When Ca1 Ga2 O5 Pb1 (Cm, No. 8) is calculated with PBEsol, the V/N is 12.8 Å³/atom.
We ran r2SCAN on B2 Cr1 (R-3m, No. 166) (using the MoB2 cell parameters) and found that its lowest optical phonon frequency at Γ (imaginary shown as negative) is 198.0 cm-1.
We ran r2SCAN on As1 Ba3 Br2 Sb1 Sr1 (Pm, No. 6) (remark: doubtful) and found that its electron effective mass is 0.44 mₑ.
When Ir7 Ni1 (Fm-3m, No. 225) is calculated with PBEsol, the lowest optical phonon frequency at Γ (imaginary shown as negative) is 92.05 cm-1.
When Fe1 O1 (Cmc21, No. 36) (using the CoO cell parameters) is calculated with r2SCAN, the magnetization M is 0.00 Bohr magnetons per atom.
When Hf1 O8 Si1 Sn2 (Imm2, No. 44) is calculated with mBEEF, the harmonic mean of the directional hole effective masses is 1.616 mₑ.
We ran LDA on Al3 Cu1 Ru2 (P3m1, No. 156) (using the Ag2CuAl3 cell parameters) and found that its near-Fermi-level density of states (DOS, window half-width ≈ 0.2 eV) is 0.641 states/eV per atom.
When As1 Ca1 Cl1 Sr1 (R3m, No. 160) is calculated with PBEsol, the B_0 is 33 GPa.
We ran HSE06 on Cs2 F6 K1 Rh1 (Fm-3m, No. 225) and found that its computed E_g is 4.43 eV.
We ran LDA on Ag2 Be1 Ge1 S4 (I-4, No. 82) and found that its electron effective mass is 0.18 mₑ.
We ran HISS on Bi1 Cu4 Sn1 (F-43m, No. 216) and found that its V/N is 16.6 Å³/atom.
We ran HSEsol on Rh3Pt6Zn2Cd (C2/m) and found that its V/N is 14.3 Å³/atom.
We ran PBEsol on Nb1 Ni1 Pd1 (I4mm, No. 107) (remark: doubtful: differences from other cells or methods may come from unequal k-meshes, smearings or other settings; without LO-TO splitting) and found that its ω_max(Γ) is 219 cm-1.
Experimentally, Sb2Se3 (Pnma) has a volume of 26.92 Å³/atom (diffraction). We ran HSE06+D3(BJ) on antimonselite (Sb2Se3) and found that its V/N is 25.7 Å³/atom.
When Nb1 P2 Ti1 (P-3m1, No. 164) (using the TiWP2 cell parameters) is calculated with PBEsol, the lowest optical phonon frequency at Γ (imaginary shown as negative) is 226.5 cm-1, the ρ_ph(300 K) in the ab plane is 26.18 μΩ·cm, the 300 K lattice-scattering resistivity along c is 23.03 μΩ·cm, the electron-phonon coupling strength λ is 0.449 and the electronic mean free path at T = 300 K is 4.838 nm.
In the lab, unstrained Ag3AuSe2 (fischesserite, I4132) shows a density of 9.05 g/cm³ (calculated from X-ray cell). We ran r2SCAN on Ag3AuSe2 (R32) (-2% uniaxial strain along [11-20]) and found that its a is 7.421 Å, its lattice parameter c is 8.530 Å, its mass per unit volume is 8.458 g cm⁻³, its average nearest-neighbor distance is 2.638 Å, its shortest Au–neighbor distance in the first coordination shell is 2.478 Å and its maximum distance from Au to its first-shell neighbors is 2.478 Å.
We ran PBEsol on Cu1 Ru2 W1 (Fm-3m, No. 225) and found that its near-Fermi-level density of states (DOS, window half-width ≈ 0.2 eV) is 1.067 states/eV per atom, its average v_F is 3.146 10⁵ m/s, its Hill shear modulus is 78.78 GPa, its Young's modulus (Voigt–Reuss–Hill average) is 216.9 GPa, its C11 is 328.4 GPa and its C12 is 275.5 GPa.
When Cd2HgBe2S5 (R3m) is calculated with PBEsol, the ΔE_f is -0.60 eV per atom.
When C1 Cu1 N1 Se1 (R3m, No. 160) is calculated with r2SCAN (remark: without LO-TO splitting), the ω_max(Γ) is 2221 cm-1.
We ran optB88-vdW on Au1 Ge1 Lu1 (P63mc, No. 186) (uniaxially strained by +1% along [1-100]) and found that its near-Fermi-level density of states (DOS, window half-width ≈ 0.2 eV) is 0.182 states/eV per atom.
When CaHfGeO5 (C2/c) is calculated with r2SCAN, the electron effective mass is 0.45 mₑ.
We ran PBEsol on Al2 Hf1 Zn1 (P4/mmm, No. 123) and found that its V/N is 16.2 Å³/atom.
We ran r2SCAN on SrZnInAl2 (Imm2) and found that its computed E_g is 0.00 eV.
When Ag2 Ge1 P1 Sr1 (I4mm, No. 107) is calculated with LDA, the ΔE_f is -0.48 eV per atom.
When Lu1 S2 Tl1 (R-3m, No. 166) is calculated with PBEsol, the lowest optical phonon frequency at Γ (imaginary shown as negative) is 43.34 cm-1, the lattice thermal conductivity at 300 K, averaged over x, y and z is 1.835 W/(m K), the lattice thermal conductivity perpendicular to the c axis at 300 K is 2.084 W/(m K), the lattice thermal conductivity κ_L along c at 300 K is 1.337 W/(m K) and the mean κ_lat of the monoisotopic crystal at T = 300 K is 1.840 W/(m K).
We ran SOGGA11 on ordered Mg0.5Hg0.5Se (P3m1, No. 156) and found that its V/N is 30.1 Å³/atom.
We ran PBEsol on Ga1 Ge2 In1 O7 (Imma, No. 74) and found that its V/N is 10.1 Å³/atom.
We ran PBEsol on TlKHgTe (F-43m) and found that its lowest optical phonon frequency at Γ (imaginary shown as negative) is 38.80 cm-1 and its refractive index difference n_e − n_o is 0.000.
When In1 Sb1 Sn1 (P63mc, No. 186) (uniaxially strained by +1.2% along [0001]) is calculated with r2SCAN+D3(BJ), the V/N is 29.3 Å³/atom.
We ran PBEsol on Hg1 Mg1 S5 Zn3 (R3m, No. 160) (using the CdHgZn3S5 cell parameters) (remark: doubtful) and found that its average electronic part of the relative permittivity is 6.388 and its mean long-wavelength refractive index is 2.527.
When Bi1 Ga1 O6 Zn2 (R3, No. 146) is calculated with HSE06, the V/N is 11.0 Å³/atom.
When MgZn4S4Se (R3m) (+3% biaxial strain in the (0001) plane, other dimensions held) is calculated with PBEsol, the computed E_g is 1.45 eV.